Calculated properties

RuHfN (space group Pm, no. 6) by PET-OMat-S (machine-learned potential) (remark: without LO-TO splitting) -> maximum zone-center phonon frequency (no LO-TO splitting) 567 1/cm
ordered InTe0.25Se0.5S0.25 (space group Fmm2, no. 42), -4.5% biaxial strain in the (001) plane by PET-OMat-S (machine-learned potential) -> V/N 29 A^3/atom
CrFe3O6 (space group R3) by DFT (r2SCAN) -> total magnetic moment per atom 0.2 μB/atom
bcc Cs by DFT-LDA -> V/N 100 A^3/atom; vs lab value: volume = 111.66 Å³/atom (78 K, diffraction)
1T-MnLi2O2, +1.5% uniaxial strain along [0001] by DFT (PBEsol) -> total magnetic moment per atom 1.0 μB/atom
WMoSe4 (space group Pmma), +1% biaxial strain in the (001) plane by PBE+D3(BJ) (remark: doubtful) -> static k value 14
MgZnW2O8 (space group P2), +1% biaxial strain in the (001) plane by DFT (PBE) -> hole conductivity effective mass (directional harmonic mean) 2.401 m0, strain-induced change in total energy 1.309 meV per atom, average in-plane stress (σxx + σyy)/2 (tensile > 0) 2.040 GPa
AlGaO3 (space group R3m, no. 160), +1.6% biaxial strain in the (11-20) plane, other dimensions held by WC -> hole conductivity effective mass (directional harmonic mean) 0.730 m0
PbGeO2 (space group Pnma, no. 62) by SevenNet-0 (machine-learned potential) (remark: doubtful: it includes the strain energy of another functional's geometry) -> E_form -1.2 eV atom⁻¹
LiSbF4 (space group R-3m, no. 166) by DFT (PBE) -> G_Hill 14.13 GPa, Young's modulus (Voigt–Reuss–Hill average) 38.78 GPa, C11 99.63 GPa, C12 57.02 GPa, C13 33.17 GPa
Ge2ZrNbO6 (space group Amm2) by SCAN (remark: doubtful: it includes the strain energy of another functional's geometry) -> E_form -2.3 eV atom⁻¹
PdO (space group F-43m) by DFT (r2SCAN) -> density of states within about 0.2 eV of the Fermi energy 1.571 states/eV per atom, ⟨vF⟩ 3.084 10⁵ m/s